DFT results

## HfV3Al2C2 in P3m1
DFT (LDA) results
calculated band gap: 0.0 eV

## Ti₂SiC MAX phase
DFT-r2SCAN results
energy of formation: -0.9 eV per atom

## cubic BaFeO3 in Pm-3m, at 3 GPa
DFT-HSE06 results
net moment: 0.8 μB per atom
measured: BaFeO3 (cubic perovskite, Pm-3m) at ambient pressure: saturation moment per atom 0.7 μB (powder, in a saturating field, magnetisation)

## InAl₂P₃ in P3m1, No. 156
GFN1-xTB (tight binding) results
volume: 23 Å³ per atom

## TaSbO₅ in P4/nmm, No. 129
DFT (LDA) results
mean electron mass: 0.42 electron masses

## LaNi₂Sn in R3̄m, No. 166
DFT-PBEsol results
resistivity at 300 K: 30 μΩ cm

## CrAl₂ScN in P4/mmm, No. 123, cell parameters taken from CrFe₂ScN
DFT-r2SCAN results
remark: doubtful
highest zone-centre vibration of the computed cell: 650.6 cm⁻¹

## SrZrN2 in P4/nmm, on the lattice of SrTiN2
DFT-HSE06 results
calculated smallest direct gap: 2.079 eV

## KTaAs₂ in I4̄2d, No. 122, under biaxial strain of -0.8% in the (001) plane
mTASK results
calculated smallest direct gap: 1.176 eV

## AuLi in I41/amd
DFT-r2SCAN results
density: 10.95 g/cm³
mean distance to the nearest neighbour: 2.737 Å
lattice constant a: 3.870 Å
lattice constant c: 8.261 Å
mean distance from the Li site to its 12 nearest neighbours: 2.799 Å

## MgPtPdAl in F4̄3m, No. 216
DFT-HSE06 results
remark: without LO-TO splitting
top optical phonon: 313 cm⁻¹

## MgHg4SeTe4 in Imm2
r2SCAN+SOC results
volume: 33 Å³ per atom

## WSi in Amm2, No. 38
DFT-PBEsol results
density of states within about 0.4 eV of the Fermi level: 0.352 states/eV per atom
highest zone-centre vibration of the computed cell: 440.4 cm⁻¹

## B₂Si₃GeP₂ in C2, No. 5
MS-PBEl results
volume: 16 Å³ per atom

## W2TaMo3 in Cmm2
DFT-PBEsol results
lowest optical phonon at the zone centre (negative if imaginary): 62.17 cm⁻¹
electron-phonon coupling constant λ: 0.286
electrons' mean free path at 300 K: 16.33 nm

## tetragonal yttrium dicarbide, under biaxial strain of +1% in the (001) plane
PET-OMat-S (machine-learned potential) results
volume: 14 Å³ per atom
measured: unstrained YC2 (I4/mmm): volume 13.95 Å³/atom (diffraction)

## ZnCuAg₄ in C2/m, No. 12
r2SCAN+SOC results
volume: 16 Å³ per atom

## Y₂Ag₂TeSe₃ in Cm, No. 8
DFT-PBEsol results
hole mass (harmonic mean over directions): 0.373 m_e
shear modulus (Hill average): 26.26 GPa
Young's modulus (Hill average): 67.94 GPa
highest zone-centre vibration of the computed cell: 192.0 cm⁻¹
energy of mixing from YAgSe2 and YAgTe2 in the P-421m structure: 7.749 meV/atom
Poisson's ratio (Hill average): 0.293

## MgZr₃As in Pm3̄m, No. 221
DFT-r2SCAN results
volume: 25 Å³ per atom

## Ba₂AlSi in Amm2, No. 38
vdW-DF2 results
energy of formation: -0.4 eV per atom

## SrAuGe in P6̄m2, No. 187
DFT-r2SCAN results
lowest optical phonon at the zone centre (negative if imaginary): 91.12 cm⁻¹

## La₂AgCuSi₂ in P6̄m2, No. 187
DFT-r2SCAN results
density of states within about 0.2 eV of the Fermi level: 0.412 states/eV per atom
Drude plasma energy (mean over directions): 2.105 eV
Drude plasma energy (in the basal plane): 2.510 eV
resistivity times mean free path, ρλ (mean over directions): 48.10 10⁻¹⁶ Ω m²
resistivity times mean free path, ρλ (in the basal plane): 35.25 10⁻¹⁶ Ω m²

## Cu₃Sn₄ in C2/m, No. 12
mTASK results
density of states within about 0.2 eV of the Fermi level: 0.324 states/eV per atom

## molybdenum diphosphide (MoP₂) in C2/m, No. 12, under biaxial strain of -3% in the (001) plane
WC results
volume: 14 Å³ per atom

## Na2POF5 in Imm2
DFT-r2SCAN results
volume: 14 Å³ per atom

## Ga2AlP2Bi in Imm2
DFT-r2SCAN results
energy of formation: -0.3 eV per atom

## CaInAlTe₄ in P4/nbm, No. 125
DFT-PBEsol results
bulk modulus: 28 GPa

## Mg2Ag6B in Fm-3m
DFT (LDA) results
energy of formation: 0.1 eV per atom

## Cs2SiP2 in Ibam
r2SCAN0 results
calculated smallest direct gap: 3.226 eV

## Hf₂WPd in P4/mmm, No. 123, +4.5% uniaxial strain parallel to [110]
PET-OMat-S (machine-learned potential) results
remark: without LO-TO splitting
top optical phonon: 171 cm⁻¹

## BaLaI5 in C2/c
DFT-PBEsol results
remark: without LO-TO splitting
top optical phonon: 142 cm⁻¹

## GaAl₄Sb₃As₂ in R3m, No. 160
DFT-PBEsol results
lowest optical phonon at the zone centre (negative if imaginary): 36.95 cm⁻¹